Calculated properties

crystal; symmetry; system; experiment; theory; remark; result
KAuCdS2; P2/c; -; -; N12-SX; -; calculated band gap 2.99 eV
Na2BrI; No. 74; -; -; SevenNet-l3i5 (machine-learned potential); -; bulk modulus 17 GPa
C10F8N2; No. 14; -; -; G0W0+BSE; -; "binding energy of the lowest direct exciton 1.698 eV; energy of the lowest bright exciton 4.053 eV; refractive index at 589 nm with excitons 1.620"
Ga2TeSe; No. 156; -; -; r2SCAN+D3(BJ); -; "hole mass (harmonic mean over directions) 0.248 m_e; shear modulus (Hill average) 19.08 GPa; Young's modulus (Hill average) 47.23 GPa; elastic constant C11 90.07 GPa; elastic constant C12 23.54 GPa"
MgNiGaO4; No. 74; +1% isotropic strain within the (100) plane; -; PBEsol+DMFT; -; "largest lasting moment of a d shell in the paramagnet 0.958 μB; largest instantaneous moment of a d shell 1.374 μB; mass enhancement of the quasiparticles 3.925"
PbIn2SnO6; No. 148; -; -; PBEsol; without LO-TO splitting; top optical phonon 538 cm⁻¹
PtAuAs2; P-3m1; -; -; WC; -; volume 19.1 Å³ per atom
ZnAuSb; No. 186; -; -; HSE03; -; density of states within about 0.2 eV of the Fermi level 0.326 states/eV per atom
Ga8Pb; No. 139; -; -; HSE06; -; calculated band gap 0.00 eV
KGaGeO4; No. 82; -; -; PBEsol+D3; doubtful; hole mass (harmonic mean over directions) 3.655 m_e
NpIn3; No. 221; -; ordered moment 1.5 μB (for Np, 4 K, Mössbauer spectroscopy); PBEsol; -; "highest zone-centre vibration of the computed cell 151.9 cm⁻¹; largest spin moment on one atom 3.888 μB"
Fe6CN2; No. 162; -; -; SevenNet-0 (machine-learned potential); -; volume 9.4 Å³ per atom
MoRu3Ni2; No. 38; -1% strain applied along the [100] axis; -; rev-vdW-DF2; -; "density of states within about 0.2 eV of the Fermi level 1.051 states/eV per atom; energy relative to the unstrained cell 1.761 meV/atom; uniaxial stress, positive in tension -4.176 GPa"
Sb4S2Se3Te; No. 6; lattice fixed to that of In4S2Se3Te; -; mTASK; -; calculated smallest direct gap 0.597 eV
Ga2Al4P5As; No. 156; -; -; PBEsol+SOC; -; hole mass (harmonic mean over directions) 0.344 m_e
MgHfPtZn; P42/mmc; -; -; HSE06; -; density of states within about 0.4 eV of the Fermi level 0.348 states/eV per atom
TiP-type HfAs; -; +2% isotropic strain within the (0001) plane; -; PBEsol; -; "density of states within about 0.2 eV of the Fermi level 0.304 states/eV per atom; energy relative to the unstrained cell 8.206 meV/atom; mean in-plane stress, positive in tension 3.384 GPa"
Rh2Al3; I4/mmm; -; -; HSE12s; -; density of states within about 0.2 eV of the Fermi level 0.399 states/eV per atom
Ge3Si3C2; No. 25; -1.2% strain applied along the [001] axis; -; PBEsol; -; volume 15.7 Å³ per atom
PbSnS2; Amm2; -; PbSnS2 (Pnma): optical gap 1.05 eV; HSE06; -; calculated band gap 1.03 eV
ScPd2Co; No. 123; -; -; MACE-MPA-0 (machine-learned potential); -; bulk modulus 137 GPa
Nb2NiAl3; R-3m; -; -; LDA; doubtful: it includes the strain energy of another functional's geometry; energy of formation -0.50 eV per atom
SnSi4Ge4C; No. 8; -; -; HSE06; -; calculated band gap 0.00 eV
TiMnTe4; C2/m; -0.8% biaxial strain in the (100) plane; -; rev-vdW-DF2; -; net moment 0.44 μB per atom